ilmenite-type LiNbO3 by SevenNet-l3i5 (machine-learned potential) => volume per atom 11.7 Å3/atom [measured: volume 11.26 Å³/atom (diffraction)]
RuIrSi2 (#123) by PET-OMAD-S (machine-learned potential) => volume per atom 12.7 Å3/atom
ZnAl (R-3m) by SevenNet-l3i5 (machine-learned potential) (remark: doubtful: it relaxed to a cell whose proportions differ from the given one's by over 8%) => volume per atom 15.9 Å3/atom
NbTiC2 (#123) by MACE-MPA-0 (machine-learned potential) => volume per atom 10.8 Å3/atom